Simulation summary

BaLa2MnS5 (I4/mcm), spins ferromagnetic by r2SCAN -> lattice parameter a 8.017 angstrom, c 13.81 angstrom, density ρ 4.717 g/cm^3, mean NN distance 2.639 angstrom; vs experimental value: BaLa2MnS5 (I4/mcm): a = 7.997, c = 13.854 Å (diffraction)
CuAu-I-type MnPt by PBEsol (remark: doubtful: the run may have ended in a false, metastable or unconverged electronic or spin state) -> lattice parameter a 2.742 angstrom, c 3.697 angstrom; vs experimental value: a = 2.83 Å (β', CuAu I type (L1_0), primitive tetragonal cell)
wolframite-type InVO4 (P2/c), +0.8% biaxial strain in the (001) plane by r2SCAN -> lattice parameter a 4.783 angstrom, b 5.681 angstrom, c 4.918 angstrom, density ρ 5.714 g/cm^3, mean NN distance 1.841 angstrom, minimum first-shell coordination distance d_min of O 1.746 angstrom; vs experimental value: unstrained InVO4 (phase not stated): density = 4.61 g/cm³ (crystalline phase)
rhombohedral sodium silver iodide (Na4AgI5) (R-3m, no. 166) by HSE06 -> lattice parameter a 4.539 angstrom, c 55.54 angstrom, density ρ 4.195 g/cm^3, mean NN distance 3.195 angstrom
triclinic copper metavanadate (P-1, no. 2), (001) in-plane biaxial strain of -1.6% by HSE06 -> lattice parameter a 3.539 angstrom, b 4.979 angstrom, c 6.858 angstrom, density ρ 3.760 g/cm^3, mean NN distance 1.715 angstrom, minimum first-shell coordination distance d_min of V 1.627 angstrom; vs experimental value: CuV2O6 (triclinic, P-1): a = 9.168, b = 3.543, c = 6.478 Å (crystal structure determination, on the paper's own axes)
monoclinic Br2CdI4InRb (C2, no. 5) by HSE06 -> lattice parameter a 7.321 angstrom, b 13.18 angstrom, c 8.097 angstrom, density ρ 4.178 g/cm^3, mean NN distance 2.900 angstrom, conventional unit-cell parameter β 94.27 deg
orthorhombic Pb2S3TeZn2 (Amm2, no. 38), under 3 GPa by HSE06 -> lattice parameter a 4.041 angstrom, b 8.958 angstrom, c 11.65 angstrom, density ρ 6.054 g/cm^3, mean NN distance 2.509 angstrom, minimum first-shell coordination distance d_min of Pb 2.759 angstrom
hexagonal Mo2Cu3Ni3 intermetallic (P-6m2, no. 187) by r2SCAN -> lattice parameter a 5.177 angstrom, c 4.185 angstrom, density ρ 9.550 g/cm^3, mean NN distance 2.542 angstrom, minimum first-shell coordination distance d_min of Cu 2.514 angstrom, longest Cu–neighbour distance in the first coordination sphere 2.662 angstrom
monoclinic germania (C2/m, no. 12) by HSE06 -> lattice parameter a 11.12 angstrom, b 15.62 angstrom, c 9.386 angstrom, density ρ 2.649 g/cm^3, mean NN distance 1.728 angstrom, conventional unit-cell parameter β 105.3 deg; vs experimental value: GeO2 (α, tetragonal, P42/mnm): density = 6.239 g/cm³ (293 K)
C6H12N2PdS4 (P-1), -2% biaxial strain in the (100) plane by HSE06+D3 -> lattice parameter a 6.597 angstrom, b 6.891 angstrom, c 7.449 angstrom, density ρ 2.034 g/cm^3, mean NN distance 1.274 angstrom, minimum first-shell coordination distance d_min of Pd 2.308 angstrom; vs experimental value: C6H12N2PdS4 (P-1): a = 6.482, b = 7.034, c = 7.68 Å (295 K, X-ray diffraction, on the paper's own axes)
hexagonal iron palladium sulfide (FePdS2) (P-6m2, no. 187) by PBEsol -> lattice parameter a 3.055 angstrom, density ρ 6.397 g/cm^3, mean NN distance 2.242 angstrom, longest S–neighbour distance in the first coordination sphere 2.261 angstrom
monoclinic lead tin sulfide (Pb5SnS6) (P2/m, no. 10), under 1.5 GPa by r2SCAN -> lattice parameter a 7.228 angstrom, b 4.172 angstrom, c 10.22 angstrom, density ρ 7.260 g/cm^3, mean NN distance 2.934 angstrom, minimum first-shell coordination distance d_min of S 2.907 angstrom
tetragonal CGeSi (I-4m2, no. 119) by r2SCAN -> lattice parameter a 3.383 angstrom, c 14.66 angstrom, density ρ 4.462 g/cm^3, mean NN distance 2.033 angstrom
Pd5SnPb (P4/mmm), -0.5% uniaxial strain along [001] by r2SCAN -> lattice parameter a 4.059 angstrom, c 7.613 angstrom, density ρ 11.36 g/cm^3, mean NN distance 2.776 angstrom, minimum first-shell coordination distance d_min of Pb 2.767 angstrom, longest Pb–neighbour distance in the first coordination sphere 2.767 angstrom
orthorhombic tungsten titanium silicide (WTiSi2) (Pmn21, no. 31) by r2SCAN -> lattice parameter a 3.982 angstrom, b 6.026 angstrom, c 4.814 angstrom, density ρ 8.277 g/cm^3, mean NN distance 2.510 angstrom, minimum first-shell coordination distance d_min of W 2.500 angstrom
orthorhombic W5Co intermetallic (Cmmm, no. 65), [100] axis strained uniaxially by -2.25% by PBEsol -> lattice parameter a 4.253 angstrom, b 13.05 angstrom, c 3.201 angstrom, density ρ 18.29 g/cm^3, mean NN distance 2.660 angstrom, minimum first-shell coordination distance d_min of Co 2.661 angstrom
trigonal Ti2W7 intermetallic (P-3m1, no. 164) by r2SCAN -> lattice parameter a 4.486 angstrom, c 8.193 angstrom, density ρ 16.08 g/cm^3, mean NN distance 2.697 angstrom, minimum first-shell coordination distance d_min of Ti 2.731 angstrom, longest Ti–neighbour distance in the first coordination sphere 3.159 angstrom
tetragonal CeIrAl4Ga2 intermetallic (P4/mmm, no. 123), under 1.5 GPa by r2SCAN -> lattice parameter a 4.201 angstrom, c 8.164 angstrom, density ρ 6.680 g/cm^3, mean NN distance 2.557 angstrom, minimum first-shell coordination distance d_min of Ce 3.197 angstrom, longest Ce–neighbour distance in the first coordination sphere 3.433 angstrom
tetragonal BaBi4Br2O6 (I4/mmm, no. 139) by r2SCAN+D3(BJ) -> lattice parameter a 3.965 angstrom, c 32.47 angstrom, density ρ 7.995 g/cm^3, mean NN distance 2.427 angstrom
monoclinic barium bismuthate (C2/m, no. 12), [001] axis strained uniaxially by +3% by r2SCAN -> lattice parameter a 10.71 angstrom, b 6.086 angstrom, c 6.401 angstrom, density ρ 7.793 g/cm^3, mean NN distance 2.275 angstrom, minimum first-shell coordination distance d_min of Bi 2.129 angstrom; vs experimental value: BaBiO3 (monoclinic distorted perovskite, C2/m): a = 6.182, b = 6.136, c = 8.663 Å (ceramic, 300 K, X-ray powder diffraction, on the paper's own axes); unstrained BaBiO3 (orthorhombic): density = 7.88 g/cm³
Ti4VC2N3 (R3m) by r2SCAN -> lattice parameter a 3.010 angstrom, c 36.69 angstrom, density ρ 5.338 g/cm^3, mean NN distance 2.107 angstrom
alpha-sodium cobalt oxide, [1-100] axis strained uniaxially by +1% by PBEsol -> lattice parameter a 2.910 angstrom, c 15.34 angstrom, density ρ 5.074 g/cm^3, mean NN distance 2.023 angstrom, minimum first-shell coordination distance d_min of Co 1.926 angstrom, longest Co–neighbour distance in the first coordination sphere 1.935 angstrom; vs experimental value: unstrained NaCoO2 (O3 three-layer trigonal, R-3m): a = 2.889, c = 15.609 Å (single crystal, hexagonal setting, single-crystal diffraction)
SrAg2GeS4 (Pmn21) by HSE06 -> lattice parameter a 9.137 angstrom, b 6.654 angstrom, c 6.494 angstrom, density ρ 4.242 g/cm^3, mean NN distance 2.383 angstrom, minimum first-shell coordination distance d_min of S 2.199 angstrom; vs experimental value: SrAg2GeS4 (tetragonal, I-42m): density = 4.688 g/cm³ (calculated from X-ray cell)
rhombohedral sulfur (R-3, no. 148), under 1 GPa by HSE06+D3 -> lattice parameter a 10.65 angstrom, c 4.251 angstrom, density ρ 2.294 g/cm^3, mean NN distance 2.042 angstrom, minimum first-shell coordination distance d_min of S 2.042 angstrom, longest S–neighbour distance in the first coordination sphere 2.042 angstrom; vs experimental value: S (epsilon rhombohedral (S6 rings), R-3) at ambient pressure: density = 2.14 g/cm³; S (rhombohedral, R-3) at ambient pressure: a = 10.9, c = 4.27 Å